DFT results

Within r²SCAN, ThMnGeO₆ (space group P312) is found to have a computed band gap of 3.06 eV.

IrAlI₂Br₄ (space group P1̄) was studied in HSE06, where its computed band gap equals 2.71 eV.

defect chalcopyrite Ga₂MnS₄ was studied in r²SCAN, where its computed band gap equals 2.53 eV. Experimentally, Ga2MnS4 (I-4) has a band gap of 3.75 eV (single crystal, along c, spectroscopic ellipsometry).

NbCuSe₂ (space group P6₃mc) was studied in HSE06, where its computed band gap equals 0.27 eV.